With MACE-MPA-0 (machine-learned potential), we obtain for NaLi₃Sb₂Nb₂O₁₂ (R3, rhombohedral) a shear modulus (VRH average) of 85.33 GPa, a VRH-averaged elastic modulus E of 208.1 GPa, a C11 of 228.7 GPa, a C12 of 51.43 GPa, a C13 of 81.17 GPa and a C33 of 229.0 GPa.
With GGA-PBE, we obtain for Li₂CoTiO₄ (C2/m, monoclinic) a shear modulus (VRH average) of 61.09 GPa, a VRH-averaged elastic modulus E of 156.0 GPa, a highest spin magnetic moment among all atomic sites of 2.468 Bohr magnetons, a Poisson's ratio (Hill) of 0.277, a polycrystalline P-wave velocity of 6.884 km/s and a vt (polycrystal) of 3.823 km/s.
With PET-OMat-S (machine-learned potential), we obtain for copper indium selenide (CuInSe₂) (R3m, rhombohedral) a shear modulus (VRH average) of 19.14 GPa, a VRH-averaged elastic modulus E of 50.86 GPa, a C11 of 86.77 GPa, a C12 of 41.60 GPa, a C13 of 26.35 GPa and a C33 of 85.35 GPa. Experiment gives CuInSe2 (I-42d) a shear modulus of 21.81 GPa (polycrystal, 295 K, from pulse-echo speeds of sound). Experiment gives CuInSe2 (chalcopyrite, I-42d) a Young's modulus of 68.8 GPa (ultrasound).
Calculations on Cs2K2Ag2SbBi (Pm) with PET-MAD-S 1.6 (machine-learned potential) yield a shear modulus (VRH average) of 6.50 GPa, a VRH-averaged elastic modulus E of 17.22 GPa, a highest zone-center phonon frequency of the computed cell of 177.2 1/cm and a mixing energy relative to K₄Ag₂SbBi and Cs₄Ag₂SbBi in the Amm2 structure of 22.64 meV atom⁻¹.
With PET-OMAD-S (machine-learned potential), we obtain for In₄GaSb₅ (R3m, rhombohedral) a shear modulus (VRH average) of 21.17 GPa, a VRH-averaged elastic modulus E of 54.36 GPa, a C11 of 73.53 GPa, a C12 of 26.04 GPa, a C13 of 24.68 GPa and a C33 of 80.28 GPa.
Calculations on In4P2AsSb (R3m) with GGA-PBE yield a shear modulus (VRH average) of 24.22 GPa, a VRH-averaged elastic modulus E of 62.34 GPa, a C11 of 84.45 GPa, a C12 of 33.35 GPa and a C13 of 26.95 GPa.
Calculations on Ca₈Bi₃SbO₂ (Amm2, orthorhombic) with SevenNet-0 (machine-learned potential) yield a shear modulus (VRH average) of 20.90 GPa, a VRH-averaged elastic modulus E of 53.81 GPa, a highest zone-center phonon frequency of the computed cell of 313.3 1/cm, a mixing energy relative to Ca₄Sb₂O and Ca₄Bi₂O in the I4/mmm structure of 1.390 meV atom⁻¹, a Poisson's ratio (Hill) of 0.287 and a polycrystalline P-wave velocity of 3.794 km/s.
With PET-OMAD-S+D3(BJ) (machine-learned potential), we obtain for Hf4TiSnS12 (P-1) a shear modulus (VRH average) of 31.41 GPa, a VRH-averaged elastic modulus E of 76.81 GPa, a highest zone-center phonon frequency of the computed cell of 338.2 1/cm, a mixing energy relative to Hf₂SnS₆ and Hf₂TiS₆ in the C2/m structure of 12.83 meV atom⁻¹ and a Poisson's ratio (Hill) of 0.223.
With PET-OMat-S (machine-learned potential), we obtain for Li₂Sb₂SeS₃ (P1, triclinic) a shear modulus (VRH average) of 13.38 GPa, a VRH-averaged elastic modulus E of 32.83 GPa, a highest zone-center phonon frequency of the computed cell of 278.4 1/cm, a Poisson's ratio (Hill) of 0.227, a polycrystalline P-wave velocity of 3.085 km/s and a vt (polycrystal) of 1.834 km/s.
Calculations on SnPbGe₂Bi₄Te₁₀ (P1, triclinic) with PET-OMAD-S (machine-learned potential) yield a shear modulus (VRH average) of 16.45 GPa, a VRH-averaged elastic modulus E of 41.83 GPa, a highest zone-center phonon frequency of the computed cell of 150.6 1/cm, a mixing energy relative to SnGeBi₂Te₅ and PbGeBi₂Te₅ in the P1 structure of 0.400 meV atom⁻¹, a Poisson's ratio (Hill) of 0.271 and a polycrystalline P-wave velocity of 2.677 km/s.
Calculations on MgCdCaO₃ (C2/m, monoclinic) with SevenNet-0 (machine-learned potential) yield a shear modulus (VRH average) of 34.05 GPa, a VRH-averaged elastic modulus E of 91.62 GPa, a highest zone-center phonon frequency of the computed cell of 499.2 1/cm, a Poisson's ratio (Hill) of 0.345, a polycrystalline P-wave velocity of 5.836 km/s and a vt (polycrystal) of 2.837 km/s.
Calculations on Co₃RuSi₈ (Pm3̄m, cubic) with MACE-MPA-0 (machine-learned potential) yield a shear modulus (VRH average) of 33.55 GPa, a VRH-averaged elastic modulus E of 94.65 GPa and a highest zone-center phonon frequency of the computed cell of 388.9 1/cm.
With MACE-MPA-0+D3(BJ) (machine-learned potential), we obtain for K₅Ca₂P₃ (I4/mmm, tetragonal) a shear modulus (VRH average) of 17.42 GPa, a VRH-averaged elastic modulus E of 43.03 GPa, a C11 of 51.36 GPa, a C12 of 18.44 GPa, a C13 of 14.00 GPa and a C33 of 48.57 GPa.
Calculations on Au₄O₃S₃ (C2, monoclinic) with MACE-MPA-0 (machine-learned potential) yield a shear modulus (VRH average) of 16.78 GPa, a VRH-averaged elastic modulus E of 44.80 GPa, a Poisson's ratio (Hill) of 0.335, a polycrystalline P-wave velocity of 2.805 km/s, a vt (polycrystal) of 1.398 km/s and a θD^el of 178.1 K.
With PET-OMAD-S (machine-learned potential), we obtain for Ga₆As₅Sb (R3, rhombohedral) a shear modulus (VRH average) of 35.32 GPa, a VRH-averaged elastic modulus E of 88.47 GPa, a C11 of 110.5 GPa, a C12 of 40.83 GPa, a C13 of 25.11 GPa and a C33 of 132.9 GPa.
Calculations on In₄GaAs₅ (Imm2, orthorhombic) with MACE-MPA-0+D3(BJ) (machine-learned potential) yield a shear modulus (VRH average) of 21.98 GPa, a VRH-averaged elastic modulus E of 58.66 GPa, a highest zone-center phonon frequency of the computed cell of 245.0 1/cm, a Poisson's ratio (Hill) of 0.334, an estimated Vickers hardness (empirical correlation) of 3.320 GPa and a polycrystalline P-wave velocity of 4.026 km/s.